Computed values

* cubic perovskite BaZrO3, under biaxial strain of +4.5% in the (001) plane: HSE06@PBE calculated smallest direct gap 4.905 eV [lab value: unstrained BaZrO3 (cubic perovskite, Pm-3m): smallest direct gap 5.3 eV (Γ-Γ)]
* BiTe (#166), ε_biax = +1% in the (0001) plane, all other strains zero: GGA-PBE calculated band gap 0.0 eV
* cubic AlN (#216): GW (G0W0@PBE) calculated band gap 4.6 eV [lab value: band gap 5.34 eV (zincblende)]
* ZrS3, two-dimensional structure: GGA-PBEsol mean distance to the nearest neighbour 2.334 Å, height between the outermost atoms 5.861 Å, lattice constant a 3.603 Å, lattice constant b 5.083 Å, mean distance from the Zr site to its 8 nearest neighbours 2.619 Å
* zinc-blende GaN (F-43m): r²SCAN volume 11 Å³/atom [lab value: GaN (P63mc): volume 11.52 Å³/atom (diffraction)]
* Ga2AlSb3 (#6), uniaxial [001] strain of +1%: PET-OMat-S (machine-learned potential) volume 30 Å³/atom
* IrPtSi2 (#31), shear strain of +4.5% between the [010] and [100] directions: GGA-PBEsol density of states within about 0.2 eV of the Fermi level 0.131 states/eV per atom, energy relative to the unstrained cell 7.933 meV/atom, shear stress 3.863 GPa
* Hf3SnO8 (#21), in the Hf3TiO8 lattice: r²SCAN mean distance to the nearest neighbour 2.020 Å, mean distance from the Sn site to its 6 nearest neighbours 2.039 Å
* Sr2TiMoO6 (#87): HSE06 calculated band gap 0.0 eV
* CsNaCl2 (#63): PET-OMAD-S (machine-learned potential) volume 30 Å³/atom
* Ru2Pt (#155): vdW-DF volume 15 Å³/atom
* InSbNP (P3m1): HSE06@PBE calculated smallest direct gap 0.814 eV
* Fe4Sn2O9F2 (#12): r²SCAN largest spin moment on one atom 4.030 μB
* Ta2NbSi6 (#21): r²SCAN lattice constant a 4.786 Å, lattice constant b 8.289 Å, lattice constant c 6.562 Å, density 7.952 g/cm³, mean distance to the nearest neighbour 2.568 Å, shortest distance from Si to its first shell of neighbours 2.550 Å
* cubic RbPbI3 (Pm-3m), on the lattice of CsPbI3: HSEsol calculated band gap 1.9 eV
* SnMo2VS8 (#187): PBE+D3(BJ) magnetic moment 0.1 μB/atom
* La4Fe3O10 (#139): r²SCAN calculated band gap 0.0 eV
* SnHgSeTe, two-dimensional structure: GGA-PBE (remark: doubtful) ionization potential 4.7 eV
* Pd2InSn (#123): GGA-PBE mean Fermi velocity 8.402 10⁵ m/s
* Sr2SnZrO6 (#123): PBE+U (remark: doubtful) hole mass (harmonic mean over directions) 1.396 m_e
* Ag2PdH4 (#139): GGA-PBEsol (remark: doubtful: the cell is unstable against strain in DFT) elastic constant C11 143.0 GPa, elastic constant C12 30.46 GPa, elastic constant C13 53.79 GPa, elastic constant C33 153.4 GPa, elastic constant C44 -30.98 GPa
* W4Mo3 (#42), under biaxial strain of -0.5% in the (001) plane: GGA-PBEsol density of states within about 0.2 eV of the Fermi level 0.539 states/eV per atom, energy relative to the unstrained cell 1.332 meV/atom, mean in-plane stress, positive in tension -2.646 GPa
* inverse spinel CuCo2O4 (#74): PBE+U magnetic moment 0.2 μB/atom
* KCr2TiF11 (#12): r²SCAN largest spin moment on one atom 2.860 μB
* CoPdSi2 (P21): LAK density of states within about 0.2 eV of the Fermi level 0.414 states/eV per atom
* body-centered tetragonal ZnO: LDA (remark: without LO-TO splitting) highest zone-center phonon 621 cm-1 [lab value: ZnO (P63mc): highest zone-centre phonon 552 cm⁻¹ (the silent B1 mode, at 10 K, by inelastic neutron scattering, on a single crystal)]
* Pd2Ni2PtSi3 (#6): GGA-PBE mean distance from the Pt site to its 8 nearest neighbours 2.633 Å
* BaPb2Sn3O9 (#123): GGA-PBE electron effective mass 0.20 m_e
* FePtB (#69), in the FeCoB lattice: GGA-PBE mean distance to the nearest neighbour 2.131 Å, mean distance from the Pt site to its 15 nearest neighbours 2.476 Å
* WMo (#65), uniaxial [001] strain of +1.5%: LDA density of states within about 0.2 eV of the Fermi level 0.538 states/eV per atom, mean Fermi velocity 8.063 10⁵ m/s
* Ru2Ni (P-3m1): PET-OMat-S (machine-learned potential) (remark: without LO-TO splitting) highest zone-center phonon 241 cm-1
* Ce4AuPdCu2 (#47): GGA-PBE volume 22 Å³/atom